First-principles data

As measured, Sb2S3 (Pnma) has a volume of 24.41 Å³/atom (diffraction). We ran r²SCAN+D3(BJ) on antimony trisulfide in #12 and found that its mean atomic volume is 25.4 Å³ per atom.
As measured, InN (P63mc) has a volume of 15.39 Å³/atom (diffraction). We ran LDA on cubic indium nitride and found that its mean atomic volume is 15.4 Å³ per atom.
When Al3C2Si in #194 is calculated with SevenNet-l3i5 (machine-learned potential) (remark: doubtful: it relaxed to a cell whose proportions differ from the given one's by over 8%), the mean atomic volume is 11.9 Å³ per atom.
When ordered Mo0.5W0.5S2 in #12 is calculated with MACE-MPA-0+D3(BJ) (machine-learned potential), the mean atomic volume is 18.0 Å³ per atom.
When NbWMoSi6 in #44 (P = 8 GPa) is calculated with MACE-MPA-0 (machine-learned potential), the mean atomic volume is 13.5 Å³ per atom.
In the lab, unstrained AgBr (Fm-3m) shows a volume of 24.07 Å³/atom (diffraction). We ran PW91 on rock-salt silver bromide in #225 (-0.5% (111) biaxial strain) and found that its mean atomic volume is 24.7 Å³ per atom.
When ordered Mg0.125Hg0.875O in #156 is calculated with PBE, the mean atomic volume is 17.8 Å³ per atom.
When unstrained VNi2 (Immm) is measured, the volume is 11.57 Å³/atom (diffraction). When MoPt2-type VNi2 (-0.75% (010) biaxial strain) is calculated with PET-OMAD-S (machine-learned potential), the mean atomic volume is 10.9 Å³ per atom.
When ScGaO3 in #194 (+1.2% (11-20) biaxial strain) is calculated with r2SCAN, the mean atomic volume is 11.1 Å³ per atom.
When ordered Sn0.5Ge0.5Se in #166 (+1.2% (0001) biaxial strain) is calculated with CHGNet 0.3.0 (machine-learned potential), the mean atomic volume is 25.2 Å³ per atom.
We ran PBE on rock-salt HfC in Fm-3m (+3% biaxial strain in the (110) plane) and found that its mean atomic volume is 13.2 Å³ per atom.
When Hf8C5 in #166 (-2% (0001) biaxial strain) is calculated with PBEsol, the mean atomic volume is 14.6 Å³ per atom.
As measured, Rh2P (Fm-3m) has a volume of 13.90 Å³/atom (diffraction). When antifluorite dirhodium phosphide is calculated with MS2, the mean atomic volume is 14.0 Å³ per atom.
When Co4HfZrSi4 in #65 ([010] axis strained uniaxially by +3%) is calculated with MACE-MPA-0 (machine-learned potential), the mean atomic volume is 13.7 Å³ per atom.
When Ag2O (Pn-3m) is measured, the volume is 17.50 Å³/atom (diffraction). We ran PBEsol on cubic silver oxide and found that its mean atomic volume is 17.4 Å³ per atom.
When InGaAlN3 in #9 is calculated with PBEsol, the mean atomic volume is 12.3 Å³ per atom.